| formula | space group | system | measured | functional | bulk modulus [GPa] |
|---|---|---|---|---|---|
| MgIn2SiO6 | No. 148 | - | - | DFT (PBEsol) | 153 |
| Mo2FeGaN | No. 123 | - | - | PET-OMat-S (machine-learned potential) | 210 |
| CsRb2Ag3BiSb | R3m | - | - | DFT (PBEsol) | 19 |
| TaWCo4 | No. 164 | - | - | r2SCAN meta-GGA | 292 |
| LaAlO3 | P21/m | - | LaAlO3 (R-3c): bulk modulus = 190 GPa | r2SCAN meta-GGA | 127 |
| Co4Ni3Ag | No. 10 | - | - | EAM (force field) | 151 |
| BaPbHgO2Cl2 | No. 8 | on the lattice of BaPbHgO2Br2 | - | r2SCAN meta-GGA | 20 |
| Rb3MnCl5 | No. 140 | - | - | r2SCAN meta-GGA | 15 |
| Sc3Ir2Mg3 | P-62m | - | - | MACE-MPA-0 (machine-learned potential) | 83 |
| YScSb | I4/mmm | - | - | r2SCAN meta-GGA | 74 |
| Zr6IrSb2 | No. 189 | - | - | MACE-MPA-0 (machine-learned potential) | 115 |
| NiSi | No. 123 | - | NiSi (Pnma): bulk modulus = 165 GPa (powder, 300 K, synchrotron X-ray diffraction in a diamond anvil cell) | CHGNet 0.3.0 (machine-learned potential) | 173 |
| Re2IrNi3Ga2 | No. 115 | - | - | DFT (PBEsol) | 259 |
| Ba4CuAuSb2 | No. 123 | - | - | DFT (PBEsol) | 35 |
| Hf2TiO | Cc | - | - | HSE06 hybrid DFT | 160 |
| TaCrPt6 | No. 187 | - | - | r2SCAN meta-GGA | 259 |
| RuBi2 | Fm-3m | - | - | PET-OMat-S (machine-learned potential) | 85 |
| ZrSnS4 | No. 115 | - | - | PET-OMat-S (machine-learned potential) | 37 |
| SnSi7 | No. 115 | - | - | PET-OMAD-S (machine-learned potential) | 79 |
| Cu2GeSeS2 | No. 9 | - | - | PET-OMAD-S (machine-learned potential) | 76 |
| Hf2InSi2 | Immm | - | - | PET-OMat-S (machine-learned potential) | 116 |
| WPd4 | No. 166 | - | - | DFT (PBEsol) | 225 |
| W3Mo2Ru5 | No. 123 | - | - | DFT (PBEsol) | 319 |
| NaBaTeF | No. 129 | - | - | PET-MAD-S 1.6+D3(BJ) (machine-learned potential) | 33 |
| Ga5ScN6 | No. 25 | on the lattice of Ga5AlN6 | - | PET-OMat-S (machine-learned potential) | 201 |
| KRbSn2O3 | R-3m | - | - | MACE-MPA-0 (machine-learned potential) | 23 |
| MgZn3SeTe3 | No. 156 | on the lattice of MgCd3SeTe3 | - | DFT (PBEsol) | 22 |
| YSc2InN4 | No. 10 | - | - | DFT (PBEsol) | 190 |
| MgCuP | No. 129 | - | - | PET-OMat-S (machine-learned potential) | 93 |
| SrMgAl4 | No. 191 | on the lattice of SrMgGa4 | - | r2SCAN meta-GGA | 64 |
| W8Re | No. 139 | - | - | PET-OMat-S (machine-learned potential) | 296 |
| cubic BaMoO3 | - | - | - | r2SCAN meta-GGA | 194 |